{"compound": "triclinic As2O2Se", "space_group": "#1", "method": "HSE06", "calculated band gap [eV]": 2.89}
{"compound": "W2Si3As3Se4", "space_group": "P-6", "method": "r2SCAN+D4", "calculated band gap [eV]": 0.94}
{"compound": "Sr6La2Al4O15", "space_group": "Cc", "method": "HSE06", "calculated band gap [eV]": 5.53}
{"compound": "orthorhombic CsTmCoS3", "space_group": "#63", "method": "HSE06", "remark": "4f levels left out", "calculated band gap [eV]": 2.50}
{"compound": "monoclinic Rb2BeI4", "space_group": "#11", "method": "r2SCAN+rVV10", "calculated band gap [eV]": 4.42}
{"compound": "cubic PbHfO3", "space_group": "Pm-3m", "experiment": "PbHfO3 (perovskite, Pbam): band gap = 3.4 eV (optical measurement)", "method": "r2SCANh", "calculated band gap [eV]": 3.55}
{"compound": "tetragonal RbCo2As2", "space_group": "#139", "method": "r2SCAN", "calculated band gap [eV]": 0.00}
{"compound": "pyrochlore neodymium stannate", "experiment": "band gap = 3.5 eV (pyrochlore)", "method": "r2SCAN", "remark": "4f levels left out", "calculated band gap [eV]": 3.55}
{"compound": "rhombohedral Mg6CdO7", "space_group": "#166", "method": "HSE06", "calculated band gap [eV]": 2.85}
{"compound": "tetragonal Lu4SiAsSe2", "space_group": "#119", "method": "PBEsol", "calculated band gap [eV]": 0.00}
{"compound": "dolomite calcium magnesium carbonate", "method": "r2SCAN", "calculated band gap [eV]": 5.87}
{"compound": "rhombohedral Cu3Au3Nb2Te8", "space_group": "#160", "method": "HSE06", "calculated band gap [eV]": 1.51}
{"compound": "hexagonal InGa2N3", "space_group": "#169", "method": "HSE06", "calculated band gap [eV]": 2.12}
{"compound": "HgF2", "space_group": "P42/mnm", "method": "G0W0 with spin-orbit coupling", "calculated band gap [eV]": 3.71}
{"compound": "monoclinic Ag2NiGa2Te5", "space_group": "#5", "method": "HSE06", "calculated band gap [eV]": 1.05}
{"compound": "KHoS2", "space_group": "R-3m", "method": "HSE06", "remark": "4f levels left out", "calculated band gap [eV]": 3.23}
{"compound": "monoclinic BeTaBO5", "space_group": "#14", "method": "r2SCAN", "calculated band gap [eV]": 3.85}
{"compound": "orthorhombic La3CrS6", "space_group": "#58", "method": "HSE06", "calculated band gap [eV]": 1.07}
{"compound": "Cd2ZnBe7Te10", "space_group": "P-4m2", "method": "HSE06", "calculated band gap [eV]": 2.29}
{"compound": "Ag2BeSiO4", "space_group": "I-4", "method": "HSE06", "calculated band gap [eV]": 2.65}
{"compound": "tetragonal Ac4SbS3", "space_group": "#139", "method": "r2SCAN", "calculated band gap [eV]": 0.00}
{"compound": "orthorhombic barium disilicide", "experiment": "band gap = 1.3 eV (orthorhombic, BaSi2 type, 300 K, indirect; one of two listed values)", "method": "DD-r2SCANH with spin-orbit coupling", "calculated band gap [eV]": 1.40}
{"compound": "orthorhombic CuGe2P3", "space_group": "#44", "experiment": "CuGe2P3 (phase not stated): band gap = 0.9 eV (298 K)", "method": "HSE06", "calculated band gap [eV]": 0.33}
{"compound": "inverse spinel magnesium gallate", "space_group": "#91", "method": "DD-RSH-CAM with spin-orbit coupling", "calculated band gap [eV]": 6.35}
{"compound": "orthorhombic Be2Al2O5", "space_group": "#33", "method": "r2SCAN", "calculated band gap [eV]": 5.75}
{"compound": "CsAg4GaSnAs4Se12", "space_group": "I-4", "method": "HSE06", "calculated band gap [eV]": 1.60}
{"compound": "tetragonal ZnBeSe2", "space_group": "#115", "method": "HSE06", "calculated band gap [eV]": 3.51}
{"compound": "cubic Na4Al4Ge12Si7", "space_group": "#217", "method": "HSE06", "calculated band gap [eV]": 0.85}
{"compound": "tetragonal Be2SiTe4", "space_group": "#82", "method": "HSE06", "calculated band gap [eV]": 1.13}
{"compound": "trigonal Dy2Ge6O2Se7", "space_group": "#164", "method": "r2SCAN+rVV10", "remark": "4f levels left out", "calculated band gap [eV]": 0.25}
{"compound": "LiIn3AlP3TeS", "space_group": "Imm2", "method": "HSE06", "calculated band gap [eV]": 1.26}
{"compound": "hexagonal thulium borate", "space_group": "#190", "method": "PBE0", "remark": "4f levels left out", "calculated band gap [eV]": 6.59}